[PBEsol] MoTiCa₂O₆ (P4/mmm): density = 4.568 g/cm³, mean distance to the nearest neighbour = 2.068 Å, lattice constant a = 3.857 Å, lattice constant c = 7.818 Å, mean distance from the Ca site to its 12 nearest neighbours = 2.742 Å
[BLYP+D3] Cu₂CaO₄ (I4₁/a), -4.5% (001) biaxial strain (remark: doubtful): hole mass (harmonic mean over directions) = 3.415 m_e
[WC] TlInS2-III (P63/mmc): lowest optical phonon at the zone centre (negative if imaginary) = 35.93 cm⁻¹
[rev-vdW-DF2] CdZn3Te4 (P-43m): hole mass (harmonic mean over directions) = 0.158 m_e
[revPBE] CrCuSr₂O₄ (P4/mmm) (remark: not the ground state): net magnetic moment = 0.5 μB/atom
[r2SCAN] zinc-blende indium monoantimonide (F4̄3m): Vickers hardness (empirical estimate) = 3.345 GPa, longitudinal speed of sound in a polycrystal = 3.592 km/s, transverse speed of sound in a polycrystal = 1.994 km/s, elastic Debye temperature = 201.7 K; vs lab value: Knoop hardness = 2.2 GPa, longitudinal speed of sound = 3.59 km/s (293 K), transverse speed of sound = 1.91 km/s (293 K), Debye temperature = 200 K (zincblende, from elastic constants)
[r2SCAN+D4] Bi₂OSBr₂ (P4̄m2): lowest optical phonon at the zone centre (negative if imaginary) = -96.35 cm⁻¹
[PBEsol] Hg₄SeTe₂S (Pm), ordering with Pm symmetry, 62% of pairs unlike: calculated band gap = 0.0 eV
[PBEsol] NiCo₂Si₆ (I4/mmm): density of states within about 0.2 eV of the Fermi level = 0.240 states/eV per atom
[LDA] monoclinic lanthanum orthotantalate (P2₁/c), +1% axial strain along [010] at fixed cross-section (remark: doubtful): mean electron effective mass = 0.93 m_e
[PBE] GaFe₃Ta₂ (P6₃/mmc): volume = 14 Å³/atom
[PBEsol] BaSr2Hf3O9 (P4/mmm): elastic constant C33 = 367.1 GPa, elastic constant C44 = 85.49 GPa, Poisson's ratio (Hill average) = 0.248, longitudinal speed of sound in a polycrystal = 6.331 km/s, transverse speed of sound in a polycrystal = 3.663 km/s, elastic Debye temperature = 503.3 K
[RPBE] 4H-carborundum, +1.5% (0001) biaxial strain (remark: without LO-TO splitting): highest zone-center phonon frequency = 891 cm-1; vs lab value: unstrained SiC (3C (zinc blende), F-43m): highest zone-centre phonon = 797.5 cm⁻¹ (292 K, FTIR reflectance)
[r2SCAN] CuCo3 (P-6m2): net magnetic moment = 1.3 μB/atom
[Stillinger-Weber (force field)] Hg2STe (P-4m2), +1% uniaxial strain along [001]: volume = 29 Å³/atom
[PET-OMAD-S (machine-learned potential)] AlIn₂As₂Sb (Imm2): formation energy = -0.2 eV/atom
[MACE-MPA-0 (machine-learned potential)] Cd4S3Te (P3m1): lowest optical phonon at the zone centre (negative if imaginary) = 26.94 cm⁻¹
[PET-MAD-S 1.6 (machine-learned potential)] MgZnF4 (Cmmm), -1.6% uniaxial strain along [010]: energy relative to the unstrained cell = 1.696 meV/atom, uniaxial stress, positive in tension = -3.054 GPa
[PET-MAD-S 1.6 (machine-learned potential)] W₂S₃Te (Imm2) (remark: doubtful: it includes the strain energy of another functional's geometry): formation energy = -0.7 eV/atom
[HSE06@PBE] W₂TeO₉ (Cmmm), at a pressure of 10 GPa: calculated smallest direct gap = 3.128 eV
[revPBE] Ga₄Sb₃As (P4̄3m) (remark: doubtful): density of states within about 0.2 eV of the Fermi level = 0.017 states/eV per atom
[PBE0@PBE] AlGa₄As₅ (Imm2), +2.25% axial strain along [010] at fixed cross-section: calculated smallest direct gap = 1.840 eV; vs lab value: Al0.2Ga0.8As (alloy, F-43m): band gap = 1.76 eV (film, low temperature, -400 mV bias, photocurrent onset)
[HSE06@PBE] indium(II) telluride, sheet: calculated band gap = 2.3 eV
[HSE06@PBE] Sn₂ZnO₅ (Cmcm): calculated smallest direct gap = 2.928 eV